Computed values

With LDA, we obtain for TiSe2 (space group P42/nmc) a volume of 20.1 Å³ per atom. Measurements on TiSe2 (P-3m1) find a volume of 21.80 Å³/atom (diffraction).
Calculations on MgCdSTe (space group P3m1, trigonal) ((0001)-plane biaxial strain: +1%) with PBE+D3(BJ) yield a volume of 29.2 Å³ per atom.
With PBEsol, we obtain for PtNiGeSi (space group Pmc2<sub>1</sub>, orthorhombic) a maximum first-shell Si–neighbour separation r<sub>max</sub> of 2.472 Å.
Calculations on Cd4ZnSe4Te (space group R3m) (+2% uniaxial strain along [0001]) with PBE yield a volume of 30.0 Å³ per atom.